First-principles data

r²SCAN+rVV10 run on Ca2CoRuO6 [R-3] finished: formation energy = -2.13 eV per atom
r2SCAN run on AgF2 [P42/mnm] finished: formation energy = -1.29 eV per atom [experimental value: AgF2 (Pbca): formation enthalpy -365.44 kJ/mol]
r2SCAN run on PdAsS [P213] finished: formation energy = -0.41 eV per atom
r2SCAN run on DyOCl [P4/nmm] finished: formation energy = -3.46 eV per atom [experimental value: formation enthalpy -986.2 kJ/mol (powder, average of published experimental values)]
r2SCAN run on Ca2Hg3Tl3 [Im-3m] finished: formation energy = -0.33 eV per atom
r2SCAN run on Ta2Ni2Ru [I4/mmm] finished: formation energy = -0.34 eV per atom
r²SCAN+U run on FeO [P42/m] finished: formation energy = -1.30 eV per atom [experimental value: FeO (Fm-3m): formation enthalpy -272 kJ/mol]
r2SCAN run on hexagonal CoNiP finished: formation energy = -0.42 eV per atom
HSE06+D3 run on AlOF [P-3] finished: formation energy = -3.38 eV per atom
HSE06 run on RbAuI2 [P2/m] finished: formation energy = -0.89 eV per atom
r2SCAN run on NaCuFe2S4 [Pc] finished: formation energy = -0.70 eV per atom
r2SCAN run on TlCuMnS2 [P4/nmm] finished: formation energy = -0.60 eV per atom
PBE+U run on Fe3O4 [Imma] finished: formation energy = -1.65 eV per atom [experimental value: Fe3O4 (Fd-3m): formation enthalpy -1118.4 kJ/mol, or -1.6559 eV/atom]
r2SCAN run on CuMg2AlSe4 [Pmn21] finished: formation energy = -1.10 eV per atom
r2SCAN run on Hf2MnB2 [P4/mbm] finished: formation energy = -0.64 eV per atom
r2SCAN run on RbNi(CN)2Br [I4/mmm] finished: formation energy = -0.40 eV per atom